First-principles data

Formula & Space group & Functional & Volume [Å³ per atom] & expt. \\
\hline
LaLuAl2O6 & P-3m1 & MACE-MPA-0 (machine-learned potential) & 12.5 & - \\
B11 AgTi & P4/nmm & DFT-PBEsol & 16.6 & AgTi (P4/mmm): volume 17.17 Å³/atom (diffraction) \\